Task: estimate the rev-vdW-DF2 result for Bi2S2Se (space group R3m, no. 160) (remark: without LO-TO splitting).
Answer: top zone-centre optical mode 245 cm^-1

Task: estimate the PBEsol result for HfTi3Mo2Pt2 (space group I4mm) (+2.4% biaxial strain in the (110) plane) (remark: without LO-TO splitting).
Answer: top zone-centre optical mode 280 cm^-1

Q: What does PBEsol give for RuPt5 (space group Cmmm) (remark: without LO-TO splitting)?
A: The top zone-centre optical mode is 201 cm^-1.

Task: estimate the HISS result for HgK2SiSe4 (space group I-42m, no. 121) (remark: without LO-TO splitting).
Answer: top zone-centre optical mode 426 cm^-1

Task: estimate the r2SCAN+D3(BJ) result for ZnMg2I6 (space group C2/m, no. 12) (remark: without LO-TO splitting).
Answer: top zone-centre optical mode 253 cm^-1

Q: What does PBEsol give for RbMgBiBr6 (space group P312) (remark: without LO-TO splitting)?
A: The top zone-centre optical mode is 241 cm^-1.

Q: What does PBEsol give for FeBaSeO6 (space group P312, no. 149) (on the lattice of BaFeTeO6) (remark: without LO-TO splitting)?
A: The top zone-centre optical mode is 673 cm^-1.

Q: What does HSE06 give for ScK3Cl6 (space group R-3, no. 148) (+0.8% uniaxial strain along [0001]) (remark: without LO-TO splitting)?
A: The top zone-centre optical mode is 281 cm^-1.

Task: estimate the MACE-MPA-0 (machine-learned potential) result for ZnMn3C (space group Pm-3m, no. 221) (-1.2% biaxial strain in the (110) plane) (remark: without LO-TO splitting).
Answer: top zone-centre optical mode 591 cm^-1

Q: What does HSE06 give for SnLaKF6 (space group P3, no. 143) (remark: without LO-TO splitting)?
A: The top zone-centre optical mode is 389 cm^-1.

Q: What does r2SCAN give for delta′-dititanium nitride (space group I4_1/amd, no. 141) (-3% biaxial strain in the (100) plane) (remark: without LO-TO splitting)?
A: The top zone-centre optical mode is 707 cm^-1.

Q: What does r2SCAN give for Pb2SeTe (space group P-6m2) (remark: without LO-TO splitting)?
A: The top zone-centre optical mode is 139 cm^-1.

Q: What does PBEsol give for In6NP2As3 (space group P3m1, no. 156) (-2% biaxial strain in the (0001) plane) (remark: without LO-TO splitting)?
A: The top zone-centre optical mode is 493 cm^-1.

Q: What does EAM (force field) give for AuPd4 (space group Immm, no. 71) (remark: without LO-TO splitting)?
A: The top zone-centre optical mode is 193 cm^-1.

Q: What does PBEsol0 give for InMnGaF6 (space group P312) (+1.5% biaxial strain in the (0001) plane) (remark: without LO-TO splitting)?
A: The top zone-centre optical mode is 517 cm^-1.

Task: estimate the B3LYP result for tungsten trioxide (WO3) (space group P-42_1m, no. 113) (-1.5% biaxial strain in the (001) plane) (remark: without LO-TO splitting).
Answer: top zone-centre optical mode 1081 cm^-1

Task: estimate the r2SCAN result for wurtzite cadmium sulfide (-1% uniaxial strain along [0001]) (remark: without LO-TO splitting).
Answer: top zone-centre optical mode 297 cm^-1
When CdS (F-43m) is measured, the highest zone-centre phonon is 246 cm⁻¹ (film, 4.1 nm, 100 K, in situ resonant Raman).

Q: What does SevenNet-0 (machine-learned potential) give for HgPb6Se7 (space group I4/mmm, no. 139) (remark: without LO-TO splitting)?
A: The top zone-centre optical mode is 159 cm^-1.

Task: estimate the PBEsol result for Ta2GeC (space group R3m, no. 160) (remark: without LO-TO splitting).
Answer: top zone-centre optical mode 650 cm^-1

Task: estimate the PET-OMat-S+D3(BJ) (machine-learned potential) result for SnRbAs (space group P3m1, no. 156) (remark: without LO-TO splitting).
Answer: top zone-centre optical mode 212 cm^-1

Task: estimate the LDA result for NaBC (space group P6_3/mmc, no. 194) (remark: without LO-TO splitting).
Answer: top zone-centre optical mode 1093 cm^-1

Task: estimate the r2SCAN result for Zn2NiRh (space group P4/mmm, no. 123) (remark: without LO-TO splitting).
Answer: top zone-centre optical mode 276 cm^-1

Q: What does r2SCAN give for RhRuTiGe (space group F-43m, no. 216) (remark: without LO-TO splitting)?
A: The top zone-centre optical mode is 233 cm^-1.

Task: estimate the GFN1-xTB (tight binding) result for PbGe7 (space group Pmm2, no. 25) (remark: without LO-TO splitting).
Answer: top zone-centre optical mode 224 cm^-1